sodium zinc oxide (Na2ZnO2) [Pbcn] by HSE => calculated energy gap 3.14 eV
CsB2F7 [Cm] by HSE => calculated energy gap 9.95 eV
NaBa2LaSi2O8 [P-3m1] by HSE => calculated energy gap 6.40 eV
strontium magnesium manganese telluride (SrMgMn3Te5) [C2221] by r²SCAN => calculated energy gap 1.25 eV
tungsten iridium boride (WIrB6) [R3m] by GGA-PBE => calculated energy gap 0.00 eV
lithium thallium bromide (LiTl2Br6) [P-1] by r²SCAN => calculated energy gap 1.16 eV
strontium fluoroiodide [P4/nmm] by an optimally tuned hybrid with spin-orbit coupling => calculated energy gap 6.65 eV
CaBeF4 [Cmcm] by DD-r2SCANH => calculated energy gap 14.06 eV
PbTh2O4F2 [P-3m1] by HSE => calculated energy gap 5.02 eV
cesium nickel arsenide (Cs2NiAs2) [P21/c] by HSE => calculated energy gap 0.00 eV
KU2O6 [P4/nmm] by r2SCAN+U => calculated energy gap 1.50 eV
lithium nickel sulfide (Li2NiS2) [P-3m1] by HSE => calculated energy gap 2.97 eV
sodium palladium hydride (Na2PdH6) [P42/mnm] by r²SCAN => calculated energy gap 3.23 eV
CsTlCl3 [Fm-3m] by HSE => calculated energy gap 1.68 eV; vs measured: CsTlCl3 (perovskite): optical gap = 2.5 eV (approximate value)
cesium vanadium iodide (CsVI3) [P63/mmc] by HSE => calculated energy gap 3.71 eV
BaZnSi [P63/mmc] by HSE => calculated energy gap 0.00 eV
Na2MgGeO4 [Pc] by HSE => calculated energy gap 5.16 eV
LiAlS2 [I-42d] by HSE => calculated energy gap 4.60 eV
CdV2O5Cl2 [C2/m] by HSE => calculated energy gap 1.54 eV
double perovskite Sr2CaTeO6, start: r²SCAN by GW (G0W0 from r2SCAN) => calculated energy gap 6.25 eV; vs measured: band gap = 3.75 eV (monoclinic double perovskite, ceramic, UV-vis diffuse reflectance)
solid hydrogen peroxide (H2O2) by HSE => calculated energy gap 7.18 eV
KCdAs [P-6m2] by r2SCAN+rVV10 => calculated energy gap 0.07 eV
cesium indium tin telluride (CsInSn2Te6) [P1] by HSEsol => calculated energy gap 0.99 eV
trisodium phosphate [Pmn21] by HSE => calculated energy gap 5.78 eV
MgSnN2 [Pna21] by r2SCANh => calculated energy gap 2.26 eV; vs measured: MgSnN2 (alloy, Fm-3m): band gap = 2.3 eV
intermetallic Mg2RhPb [F-43m] by r²SCAN => calculated energy gap 0.00 eV
LiCa2GdS4 [I4/mmm] by r²SCAN => calculated energy gap 2.62 eV
Li7AsSe2 [I4/mmm] by evGW0 => calculated energy gap 2.69 eV
Er3Ni3AlSi2 [Amm2] by r²SCAN (remark: 4f levels left out) => calculated energy gap 0.00 eV
Ca2VN3 [Cmcm] by HSE => calculated energy gap 1.05 eV
Hf2N2Se [P-3m1] by GGA-PBE => calculated energy gap 0.63 eV
V2Ni3 [Immm] by r²SCAN => calculated energy gap 0.00 eV